Compound; Space group; System; Functional; Remark; Result; measured
SnPtS₄; No. 164; on the lattice of SnPtSe4; rVV10; without LO-TO splitting; ω_max(Γ) 294 cm-1; -
platinum(IV) selenide; -; 2D slab, +1.5% biaxial strain in its plane; r²SCAN; -; "strain energy per atom 5.066 meV atom⁻¹; average in-plane stress σ_2D (+ tensile, − compressive) 1.481 N/m"; -
Ga₃AlN₄; No. 156; -1.2% biaxial strain in the (10-10) plane; r²SCAN; -; computed E_gap 2.88 eV; Al0.25Ga0.75N (alloy): optical gap 4.2 eV (film, nanostructure, 10 K, approximate absorption edge, waveguide layer in GaN quantum dot heterostructure, photoluminescence excitation)
tricobalt carbide; No. 62; -2.4% uniaxial strain along [100]; GGA-PBEsol; -; "cell parameter a 4.760 Å; cell length b 6.629 Å; unit-cell edge length c 4.403 Å; crystal density 9.026 g/cm³; average nearest-neighbour interatomic distance 1.914 Å; shortest C nearest-neighbour distance 1.891 Å"; "Co3C (Pnma): a = 4.993, b = 6.707, c = 4.444 Å (diffraction reference data, on the paper's own axes); unstrained Co3C (Pnma): density 8.07 g/cm³ (X-ray density)"
lead dibromide; -; 2D slab; LDA; -; mean 2D Young's modulus 14.16 N/m; -
Pr5Co2Sb; I4/mcm; -; GGA-PBE; -; "cell parameter a 7.954 Å; unit-cell edge length c 13.73 Å"; -
SrBi; Cmcm; -; GGA-PBEsol; -; maximum first-shell bond length around strontium 4.026 Å; -
Ba₂TiSnO₆; No. 123; +1.5% biaxial strain in the (001) plane; LAK; -; computed minimum vertical band gap 3.197 eV; -
zinc pyroarsenate; No. 12; -; PET-OMat-S+D3(BJ) (machine-learned potential); -; V/N 12.2 Å³/atom; Zn2As2O7 (C2/c): volume 12.13 Å³/atom (240 K, diffraction)
TiWCo₃Al₃; No. 166; -; GGA-PBEsol; -; "N(E) within ~0.2 eV of E_F 0.667 states/eV per atom; spin polarisation near the Fermi level 27.94 %; largest local spin magnetic moment μ_spin 0.357 Bohr magnetons"; -
HgZn7Se4S4; Pm; +2% biaxial strain in the (001) plane, other dimensions held; GGA-PBE; -; "directional harmonic mean hole mass ⟨1/m_h*⟩⁻¹ 0.283 mₑ; strain energy per atom 7.146 meV atom⁻¹; mean in-plane stress (negative in compression) 2.589 GPa"; -
MoW2O9; Cmmm; +3% uniaxial strain along [001], other dimensions held; GGA-PBEsol; -; "strain energy per atom 21.77 meV atom⁻¹; uniaxial tensile stress (negative in compression) 14.75 GPa"; -